Computed values

cesium lead tribromide (I4/mcm) was studied in PET-OMat-S (machine-learned potential), where its volume equals 42.0 Å³/atom. In the lab, CsPbBr3 (Pnma) shows a volume of 39.83 Å³/atom (diffraction). The (11$\bar{2}$0) surface plane of BGaP$_2$ (P3m1) (thickness t = 8.8 Å) was studied in HSE06@PBE, where its electron affinity equals 4.00 eV. HfRhSi (P$\bar{6}$2m) was studied in MACE-MPA-0 (machine-learned potential), where its bulk modulus equals 191 GPa. Within r²SCAN, the (111) surface of vacancy-ordered double perovskite Cs2WCl6 (Fm-3m) (18.3 Å film) is found to have a work function of 3.94 eV. Within vdW-DF-cx, V substituting for Mo (next to 6 S) in MoSSe (P-6m2) (1 in 8) is found to have a computed widest gap near the Fermi level of 0.476 eV and a computed gap between filled and empty levels of 0.000 eV. Measurements on MoSSe (P3m1) find an optical gap of 1.68 eV (film, 1 layer, photoluminescence). Within r2SCAN+D3(BJ), beta-lead monoxide is found to have a lattice constant a of 5.938 Å, a lattice constant b of 5.530 Å, a lattice constant c of 4.722 Å, a density of 9.562 g/cm³, a mean distance to the nearest neighbour of 2.233 Å and a mean spacing of the layers of 5.938 Å. Measurements on PbO (Pbcm) find a = 5.876 Å (diffraction, on the paper's own axes) and a density of 9.56 g/cm³ (massicot, specific gravity of mineral). The (010) surface of Cu3In2AlO6 (C2/m) (14.4 Å film) was studied in PBE, where its ionization energy equals 4.17 eV. Within PET-OMat-S (machine-learned potential), the (110) surface plane of Fe$_2$NiPt (Pmmm) (thickness t = 4.2 Å) is found to have a surface energy of 1.85 J/m2. The (001) surface of CoWP (Pnma) (10.0 Å film) was studied in PBEsol, where its surface energy equals 2.80 J/m2. Within r2SCAN+D4, a two-dimensional crystal of indium monoselenide (R3m) (2L) is found to have an ionization energy of 5.91 eV. Within PBEsol, a two-dimensional crystal of Ga$_3$Se$_2$Te is found to have an electron affinity of 4.12 eV. In$_2$N$_3$Sc (Immm) was studied in r²SCAN, where its hole mass (harmonic mean over directions) equals 0.453 m_e and its energy of mixing from ScN and InN in the Fm-3m structure equals 40.96 meV/atom. The (110) surface of full-Heusler Co2ZrGa (Fm-3m) (4.2 Å film) was studied in PBEsol, where its mean distance to the nearest neighbour equals 2.404 Å, its distance between the film's outermost nuclei equals 2.377 Å and its shortest distance between two atoms equals 2.384 Å. Ge$_2$O$_8$TiZr (P2/m) was studied in MACE-MPA-0 (machine-learned potential), where its formation energy equals -2.51 eV/atom. Within MACE-MPA-0 (machine-learned potential), the (110) surface plane of BaO$_2$Sr (P4/mmm) (thickness t = 8.0 Å) is found to have a surface energy of 0.36 J/m2. Within r2SCAN+D3(BJ), a two-dimensional crystal of 2H-tungsten disulphide (3L) is found to have an ionization energy of 5.34 eV. Experimentally, WS2 (R3m) has an ionisation energy of 5.74 eV (film, 1 layer).